Simulation summary

Calculations on CsPdO6Br (P312) (on the lattice of CsPdO6I) with HSE06 hybrid DFT yield a calculated band gap of 2.68 eV.
Calculations on Ge4H11NO2Te (Pmn2_1) with TASK yield a calculated band gap of 3.48 eV.
Calculations on CuCl (F-43m) (on the lattice of CuBr) with PBE0 yield a calculated band gap of 2.15 eV. When unstrained CuCl (F-43m) is measured, the band gap is 3.4 eV.
Calculations on W2Co3PtNi2 (Pmm2) with AM05 yield a calculated band gap of 0.00 eV.
Calculations on ZrTaW (Imma) with GGA-PBEsol yield a calculated band gap of 0.00 eV.
With GGA-PBEsol, we obtain for Ti2FeIr2CuGa2 (P-4m2) (P-4m2 order with 67% unlike pairs) a calculated band gap of 0.00 eV.
With r²SCAN+rVV10, we obtain for Mo8Ni (I4/mmm) a calculated band gap of 0.00 eV.
Calculations on WMo2S5Te (P3m1) with HSE12 yield a calculated band gap of 0.55 eV.